{"compound": "Cs2IrCl4IBr", "space_group": "I4mm", "method": "PBEsol", "volume [Å³ per atom]": 30.9}
{"compound": "chalcopyrite-type ZnSnSb2", "system": "under uniaxial strain of +2.4% in the [110] direction, other dimensions fixed", "method": "HISS", "computed band gap [eV]": 0.69, "experiment": "unstrained ZnSnSb2 (I-42d): band gap 0.4 eV"}
{"compound": "TaW4MoC6", "space_group": "P3m1", "method": "PET-MAD-S 1.6 (machine-learned potential)", "lowest optical phonon at the zone centre (negative if imaginary) [cm⁻¹]": 28.59}
{"compound": "Hf3Co2Pt2Si5", "space_group": "Pmm2", "method": "r2SCAN", "formation energy [eV per atom]": -0.72}
{"compound": "Ta2Au2C", "space_group": "R-3m", "method": "MS2", "density of states within about 0.2 eV of the Fermi level [states/eV per atom]": 0.499}
{"compound": "K2AgBr7", "space_group": "I4/mmm", "method": "HSE06", "computed band gap [eV]": 1.28}
{"compound": "Nb2Se", "space_group": "P4/nmm", "system": "-2% biaxial strain in the (001) plane", "method": "rVV10", "volume [Å³ per atom]": 19.4, "experiment": "unstrained Nb2Se (C2/m): volume 18.51 Å³/atom (diffraction)"}
{"compound": "IrGe", "space_group": "P6_3/mmc", "method": "HSE06", "remark": "without LO-TO splitting", "highest zone-center phonon [cm⁻¹]": 223}
{"compound": "Zr2Hf2S7Se", "space_group": "Cm", "method": "HSE06", "lattice constant a [Å]": 12.69, "lattice constant b [Å]": 7.438, "lattice constant c [Å]": 7.317, "density [g/cm³]": 4.928, "mean distance to the nearest neighbour [Å]": 2.553, "β of the conventional cell [°]": 124.7}
{"compound": "NiWP2", "space_group": "P6_3/mmc", "method": "HSE12s", "density of states within about 0.2 eV of the Fermi level [states/eV per atom]": 0.179, "shear modulus (Hill average) [GPa]": 123.8, "Young's modulus (Hill average) [GPa]": 311.6, "elastic constant C11 [GPa]": 354.8, "elastic constant C12 [GPa]": 134.4, "elastic constant C13 [GPa]": 150.0}
{"compound": "TaPd3", "space_group": "Pmmn", "system": "on the lattice of TaNi3", "method": "r2SCAN", "mean distance to the nearest neighbour [Å]": 2.529, "mean distance from the Pd site to its 12 nearest neighbours [Å]": 2.569}
{"compound": "Fe6GaGe2", "space_group": "P-62m", "method": "r2SCAN", "remark": "doubtful: it relaxed to a cell whose proportions differ from the given one's by over 8%; without LO-TO splitting", "highest zone-center phonon [cm⁻¹]": 267}
{"compound": "InGa4P3Sb2", "space_group": "Imm2", "method": "r2SCAN", "volume [Å³ per atom]": 24.5}
{"compound": "PbZn2Se2Te", "space_group": "P3m1", "method": "SCAN", "computed band gap [eV]": 0.56}
{"compound": "ZrNi2In5", "space_group": "I4/mmm", "system": "+1.5% biaxial strain in the (001) plane, other dimensions held", "method": "LAK", "density of states within about 0.2 eV of the Fermi level [states/eV per atom]": 0.370}
{"compound": "HgMnH6", "space_group": "C2/m", "method": "LDA", "remark": "doubtful: it includes the strain energy of another functional's geometry", "formation energy [eV per atom]": 0.26}
{"compound": "Hf6SnBi2", "space_group": "P-62m", "system": "uniaxially strained by -3% along [0001]", "method": "r2SCAN", "lattice constant a [Å]": 7.723, "lattice constant c [Å]": 3.923, "density [g/cm³]": 13.17, "mean distance to the nearest neighbour [Å]": 2.907, "shortest distance from Bi to its first shell of neighbours [Å]": 2.930, "longest distance from Bi to its first shell of neighbours [Å]": 3.074}
{"compound": "L12 Fe3Pt", "space_group": "Pm-3m", "method": "WC", "remark": "doubtful: it includes the strain energy of another functional's geometry", "energy relative to the P2/m structure [meV/atom]": -19.58}
{"compound": "Ta4Mo3Ir", "space_group": "Pmmm", "system": "under biaxial strain of +2.4% in the (001) plane, other dimensions fixed", "method": "HSE06", "computed band gap [eV]": 0.00}
{"compound": "FeGeAl", "space_group": "I4mm", "method": "PBEsol", "density of states within about 0.2 eV of the Fermi level [states/eV per atom]": 0.283, "mean Fermi velocity [10⁵ m/s]": 4.148, "spin polarisation near the Fermi level [%]": 51.94, "largest spin moment on one atom [μB]": 1.108, "magnetocrystalline anisotropy (positive for an easy axis) [meV/atom]": -0.010, "magnetocrystalline anisotropy per volume (positive for an easy axis) [MJ/m³]": -0.127}
{"compound": "C2H6Cd", "space_group": "P2_1/c", "method": "r2SCAN+D3(BJ)-ATM+SOC", "computed band gap [eV]": 4.08}
{"compound": "In4Al3N7", "space_group": "R3m", "method": "r2SCAN", "volume [Å³ per atom]": 10.7}
{"compound": "Ti4Ag3AuGa8", "space_group": "I4/mmm", "method": "MACE-MPA-0 (machine-learned potential)", "bulk modulus [GPa]": 107}
{"compound": "Te2PtS6", "space_group": "C2/m", "system": "uniaxially strained by -0.75% along [010]", "method": "HSE06+D3", "computed smallest direct gap [eV]": 1.557, "energy relative to the unstrained cell [meV/atom]": 0.532, "uniaxial stress, positive in tension [GPa]": -0.887}
{"compound": "Ca2TeF2", "space_group": "P-3m1", "system": "(11-20)-plane biaxial strain: -0.5%", "method": "HSE06", "electron effective mass [electron masses]": 0.53}
{"compound": "Co4Cu3Al", "space_group": "Cm", "method": "LDA", "density of states within about 0.2 eV of the Fermi level [states/eV per atom]": 1.063, "spin polarisation near the Fermi level [%]": -54.55, "largest spin moment on one atom [μB]": 1.367}
{"compound": "Pu2Rh2In", "space_group": "P4/mbm", "method": "PBEsol+SOC", "density of states within about 0.2 eV of the Fermi level [states/eV per atom]": 2.428, "largest spin moment on one atom [μB]": 4.394, "largest orbital moment on one atom, in size [μB]": 2.516}
{"compound": "Cs6RbKHg4P4", "space_group": "Cm", "method": "PET-OMAD-S (machine-learned potential)", "remark": "doubtful: it relaxed to a cell whose proportions differ from the given one's by over 8%", "formation energy [eV per atom]": -0.23}
{"compound": "In2Ga4Te3S3", "space_group": "Cm", "method": "MACE-MPA-0+D3(BJ) (machine-learned potential)", "bulk modulus [GPa]": 27}
{"compound": "C13H10N4O5", "space_group": "C2", "method": "HSE06+D3(BJ)", "remark": "doubtful", "hole mass (harmonic mean over directions) [m_e]": 3.469}
{"compound": "Ta3Ni5", "space_group": "Cmmm", "method": "LDA (VWN)", "density of states within about 0.2 eV of the Fermi level [states/eV per atom]": 0.616}
{"compound": "PbCuSeF", "space_group": "P4/nmm", "method": "PBEsol", "lowest optical phonon at the zone centre (negative if imaginary) [cm⁻¹]": 37.76}